DFT results

formula; space group; case; observed; theory; remark; calculated VBM–CBM gap [eV]
Hg2 S3 Te1 Zn2; P3m1; under +2.25% shear between [1-100] and [0001]; -; DFT (PBE); -; 0.00
Al2 As1 P1; R3m; -; -; PBE+D3(BJ); -; 1.38
Ba1 Hf2 O6 Pb1; P4/mmm; -; -; HSE03; -; 4.50
La1 O8 Ta2 Y1; P2; uniaxial [001] strain of -0.8%; -; DFT (PBEsol); -; 3.89
Hf3 S8 Sn1; -; free-standing 2D crystal, in the SnPt₃S₈ lattice; -; DFT (PBEsol); doubtful: the gap is so narrow that the bands may be crossed or inverted; 0.04
Ba1 O6 Sr1 Zr2; P4/mmm; under 12 GPa; -; DFT (LDA); -; 3.29
Hf1 O8 Ti3; Cm; biaxial ε_∥ = +2%, (100) plane; -; GFN1-xTB (tight binding); -; 1.75
Al1 As2 In3 P2; R3m; under uniaxial strain of +1.5% in the [1-100] direction, other dimensions fixed; -; DFT (PBE); -; 0.22
Ge2 Ni11 Te4; P4mm; biaxial ε_∥ = +2%, (001) plane; -; DFT (LDA); -; 0.00
Sb2 Se2 Te1; R-3m; biaxial ε_∥ = +2%, (0001) plane; -; HSE06@PBE; -; 0.41
Bi1 Cl6 K2 Rb1; Fm-3m; under 3 GPa; -; DFT (LDA); -; 3.23
C2 Si1 Zr1; P6₃mc; -; -; DFT (PBEsol); -; 0.78
Bi1 O4 Ta1; Cmc2₁; -; Bi1 O4 Ta1 (phase not stated): band gap = 2.6 eV; DFT (LDA); -; 2.35
Li2Mg3As2Te; P4/mmm; -; -; r²SCAN+D3(BJ); -; 0.00
LaLuAl2O6; I-42m; -; -; DFT (LDA); -; 3.77
Cd1 Te1; -; -; band gap = 1.5 eV (sphalerite, at Γ); GW (G₀W₀@PBE); -; 1.32
C2 In1 Nb1; P6₃mc; biaxial ε_∥ = -4.5%, (0001) plane; -; HSE06@PBE; -; 1.02
1T-HfS2; P-3m1; -0.5% biaxial strain in the (0001) plane; unstrained HfS2 (P-3m1): band gap = 1.9 eV; GW (G₀W₀@PBE); -; 1.73
Al1 Au1 Ga1; F-43m; -; -; DFT (r2SCAN); -; 0.00
Hf4 N5 Zr1; R-3m; -; -; revTPSS; -; 0.00
Ga3 In1 S1 Se3; P3m1; biaxial ε_∥ = +2%, (0001) plane; -; r²SCAN+rVV10; -; 0.85
S2 W1; -; free-standing 2D crystal, uniaxial Δa/a_0 = +1.5%, with a the shortest lattice vector; -; WC; -; 1.84
Mn2 S1 Se1; R-3m; +4.5% biaxial strain parallel to (0001), zero out-of-plane strain; -; DFT (PBEsol); -; 0.69
Ba1 Fe2 P2; I4/mmm; -3% biaxial strain parallel to (100), zero out-of-plane strain; -; DFT (PBE); -; 0.00
Ge1 O7 Sc2 Si1; Cm; -; -; DFT (PBE); -; 4.41
Ca1 In2 Se4; Aem2; -; -; DFT (r2SCAN); -; 1.89
Cd2 Mg3 S3 Se2; R3m; -; -; HSEsol; -; 2.77
FeZnTe2; P-4m2; +3.6% uniaxial strain along [110]; -; rev-vdW-DF2; -; 0.00
Hg2 S1 Se1; P-4m2; -; -; PBEsol0; -; 0.00
Sc2BiAlO6; R3; +1% uniaxial strain along [0001]; -; WC; -; 2.50
Ge2 Ni1 Pd2 Si1; P-4m2; -; -; DFT (PBE); -; 0.00
ZrTiO4; Pmn21; -; ZrTiO4 (alloy, Pbcn): band gap = 3.65 eV (diffuse reflectance at room temperature); DFT (PBE); -; 2.14